DFT results

## zircon-type HfO₄Si, uniaxial strain ε = +1.5% along [001]
r2SCAN results
remark: without LO-TO splitting
highest zone-center phonon: 1012 cm-1
experiment: unstrained HfO4Si (I41/amd): highest zone-centre phonon 1018 cm⁻¹ (Raman spectroscopy)